First-principles data

formula; symmetry; functional; K0 [GPa]; observed
RhCo₄Ga₅; P4/mmm; PET-OMat-S (machine-learned potential); 170; -
Rh2In2Sn; P-3m1; PET-OMAD-S (machine-learned potential); 124; -
BeGeN₂; I-42d; PET-OMAD-S (machine-learned potential); 196; -
CuAg₂Sn₃Sb₃; R3; r2SCAN+rVV10; 67; -
Co₃NiPt₄; I4/mmm; EAM (force field); 230; -
HfMoO₄; I4₁/amd; PBEsol; 277; -
TaRuGe; P-6m2; PET-OMAD-S (machine-learned potential); 220; -
Y2CoAg; P4/mmm; PBEsol; 81; -
SrCaPtAu; F-43m; PET-OMAD-S (machine-learned potential); 58; -
KLiCdO₂; C2/m; SevenNet-l3i5 (machine-learned potential); 48; -
YAlO3; Pnma; r²SCAN; 210; bulk modulus 192 GPa (isothermal equation of state from diffraction to 8.8 GPa)
RbSe3; P-1; PET-OMat-S (machine-learned potential); 8; -
Cs₂TaBr₆; Fm-3m; PBEsol; 12; -
Fe3CoPtNi3; Fmmm; PBEsol; 225; -
ZrTiPt₂Si₂; R3m; PBEsol; 172; -
FeCo₄Pd₅; Pmmm; EAM (force field); 190; -
Mn₄Co₈ZnIn₃; Pm-3m; LDA; 212; -
Ca2LaInSe4; P2/m; PBEsol; 46; -
NaLiMnI₄; I-4; PBE0-1/3; 7; -
Hf5Zr2C7; I4/mmm; PET-OMat-S (machine-learned potential); 231; -
La3YNi4O10; Pm; r²SCAN; 145; -
Mg2Y2AgAu3; I4mm; PBEsol; 82; -
CoC; Fm-3m; PET-OMat-S (machine-learned potential); 325; -
Mg2ZnS2Te; Cmc21; PET-MAD-S 1.6+D3(BJ) (machine-learned potential); 56; -
Cu₄Sn₃Bi; Pmm2; r²SCAN; 86; -
Hf₃Zr₂C₂N₃; I4mm; SevenNet-0 (machine-learned potential); 243; -
CsBi₂F₇; Cmmm; PBEsol; 50; -
Ti₃C₂N; Immm; SevenNet-0 (machine-learned potential); 278; -
Hg₂Mg₇ZnSe₂Te₈; Cm; PET-OMat-S (machine-learned potential); 36; -
LaIBr; P2₁/m; rVV10; 20; -
Ba2Sr6Au; Fm-3m; PET-OMat-S (machine-learned potential); 12; -
ordered MoAs₀.₂₅P₀.₇₅; Pm; PBEsol; 213; -